First-principles data

r2SCAN gives PbBi2O6 (P-31m, trigonal) (on the lattice of CaBi2O6) a bulk elastic modulus of 122 GPa.
PBEsol predicts that RbMgCuTe2 (I-4m2) has a bulk elastic modulus of 25 GPa.
SevenNet-0 (machine-learned potential) predicts that AuSnP (C2) (remark: doubtful: it relaxed to a cell whose proportions differ from the given one's by over 8%) has a bulk elastic modulus of 46 GPa.
PET-OMat-S (machine-learned potential) gives Ca2AuP (R3m, rhombohedral) a bulk elastic modulus of 37 GPa.
HSE06 gives CdTiGa2 (P4/mmm) a bulk elastic modulus of 102 GPa.
MACE-MPA-0 (machine-learned potential) predicts that rock-salt hafnium(IV) carbide has a bulk elastic modulus of 288 GPa. In the lab, it shows a bulk modulus of 242 GPa (B1 NaCl, 298 K).
HSE06 predicts that LaMg5 (F-43m, cubic) has a bulk elastic modulus of 36 GPa.
PBEsol predicts that La4GePTe2 (Imma, orthorhombic) (Imma order with 62% unlike pairs) has a bulk elastic modulus of 65 GPa.
PET-OMat-S (machine-learned potential) predicts that Mn2Co3Pt2Ni (I-4m2) has a bulk elastic modulus of 231 GPa.
HSE06 gives rock-salt InP (Fm-3m) a bulk elastic modulus of 87 GPa. In experiments on it, the bulk modulus is 130 GPa (6-coordinate, high-pressure phase).
r2SCAN gives Eu3ScPt4 (P4/mmm, tetragonal) a bulk elastic modulus of 90 GPa.
r2SCAN gives MgSn3C4N8 (R-3m, rhombohedral) a bulk elastic modulus of 71 GPa.
HSE06 predicts that Ta3Sn (Pm-3n, cubic) has a bulk elastic modulus of 193 GPa.
r2SCAN predicts that PbTl2Se2O8 (R-3m, rhombohedral) has a bulk elastic modulus of 37 GPa.
r2SCAN gives CoPtAgCu (Pmm2, orthorhombic) a bulk elastic modulus of 167 GPa.
r²SCAN+D3(BJ) gives BaIn2O4 (I4/mmm, tetragonal) a bulk elastic modulus of 118 GPa.
PBEsol gives YRhC (P42/mmc, tetragonal) (on the lattice of YCoC) a bulk elastic modulus of 215 GPa.
MACE-MPA-0 (machine-learned potential) gives Ba3GaO (Pm-3m, cubic) a bulk elastic modulus of 31 GPa.
MACE-MPA-0 (machine-learned potential) gives CaMnAl6 (P4/mmm) (remark: doubtful: it relaxed to a cell whose proportions differ from the given one's by over 8%) a bulk elastic modulus of 71 GPa.
PET-OMAD-S (machine-learned potential) gives W3MoN4 (Fmm2) a bulk elastic modulus of 351 GPa.
PET-OMat-S (machine-learned potential) predicts that NbTaV2C4 (C2/m, monoclinic) has a bulk elastic modulus of 281 GPa.
r2SCAN predicts that CuInTe2 (Pmn21) has a bulk elastic modulus of 47 GPa. Measurements on CuInTe2 (I-42d) find a bulk modulus of 45.4 GPa.
PET-MAD-S 1.6 (machine-learned potential) predicts that AuCuIn2Sb4 (P3m1, trigonal) has a bulk elastic modulus of 59 GPa.
r2SCAN predicts that Mg4PdZn2 (R-3m, rhombohedral) has a bulk elastic modulus of 57 GPa.
MACE-MPA-0 (machine-learned potential) gives CaPdPtGe2 (I-4m2, tetragonal) a bulk elastic modulus of 86 GPa.
HSE06 predicts that Ag3In2Sn3 (R-3m, rhombohedral) (remark: doubtful: it relaxed to a cell whose proportions differ from the given one's by over 8%) has a bulk elastic modulus of 58 GPa.
PBEsol gives PdSi (palladium monosilicide) (Pm-3m, cubic) (at 3 GPa) a bulk elastic modulus of 188 GPa.
MACE-MPA-0 (machine-learned potential) predicts that B6P3AsSb2 (P3m1) has a bulk elastic modulus of 146 GPa.
EAM (force field) predicts that CoPt12Ni3 (P4/mmm, tetragonal) has a bulk elastic modulus of 270 GPa.
r2SCAN predicts that Sc2Ag2Cu2MgIn (P-4m2, tetragonal) (on the lattice of Sc2Ag2Cu2InGa) has a bulk elastic modulus of 111 GPa.
BEEF-vdW gives Sc4Au3Zn (P4/mmm) a bulk elastic modulus of 88 GPa.
r2SCAN predicts that Hf2Zr2O (P4/mmm, tetragonal) has a bulk elastic modulus of 140 GPa.